DFT results

Formula  Symmetry  Method  Volume per atom [Å^3/atom]  measured
AgAuTe4  P2/c  r²SCAN0  29.7  volume 27.81 Å³/atom (diffraction)
Sb2O5  C2/c  DFT (r2SCAN)  11.5  volume 11.37 Å³/atom (diffraction)
rock-salt RbF  Fm-3m  PBE+D3  22.8  volume 22.43 Å³/atom (diffraction)
AgZr2  I4/mmm  DFT-PBEsol  20.6  volume 21.08 Å³/atom (diffraction)